crystal, symmetry, system, theory, remark, result, experimental value
AsPO₄, Cmcm, -, r2SCAN, -, V/N 13 A^3/atom, AsPO4 (Pnma): volume 12.71 Å³/atom (diffraction)
Cu₄WHf, F4̄3m, on the lattice of HfWZn4, LDA, -, DOS within ~0.2 eV of EF 1.425 states/eV per atom; highest spin magnetic moment among all atomic sites 0.001 Bohr magnetons, -
SnCuPtZr, F4̄3m, -, rev-vdW-DF2, -, DOS within ~0.2 eV of EF 0.417 states/eV per atom; average Fermi velocity 5.595 10⁵ m/s, -
HfCuRhIn, F-43m, -, SG4, -, formation energy -0.5 eV/atom, -
SrCd2N2, P-3m1, -, SevenNet-0 (machine-learned potential), -, C44 40.89 GPa; Hill-averaged Poisson ratio 0.293; vL (polycrystal) 4.269 km s⁻¹; shear sound speed (polycrystalline) 2.309 km s⁻¹; elastic Debye temperature θD 298.7 K, -
rhombohedral Al₄C₃, -, -, MACE-MPA-0 (machine-learned potential), without LO-TO splitting, highest phonon wavenumber at q = 0 (without LO–TO splitting) 768 cm-1, "highest zone-centre phonon 864.4 cm⁻¹ (powder, Raman)"
hcp Al, P6₃/mmc, +2.4% shear strain between [1-100] and [0001], r2SCAN-L, -, DOS within ~0.2 eV of EF 0.408 states/eV per atom; average Fermi velocity 14.27 10⁵ m/s; E(ε) − E(0) 1.460 meV per atom; shear stress τ 0.785 GPa, -
ordered CdS₀.₅Te₀.₅, I4̄2d, -, HSE06, -, computed VBM–CBM gap 1.6 eV, -